DFT results

Q: What does MS2 give for Heusler AlNi2Zr?
A: The average volume per atom is 14.0 Å3/atom.

Q: What does r²SCAN-L give for heazlewoodite (nickel subsulfide)?
A: The average volume per atom is 13.4 Å3/atom.
As measured, Ni3S2 (R32) has a volume of 13.60 Å³/atom (diffraction).

Task: estimate the DFT-PBEsol result for tetragonal Heusler FeRh2Sn.
Answer: average volume per atom 14.6 Å3/atom

Q: What does DFT (r2SCAN) give for TaFe2 intermetallic in P6_3/mmc, hexagonal?
A: The average volume per atom is 13.4 Å3/atom.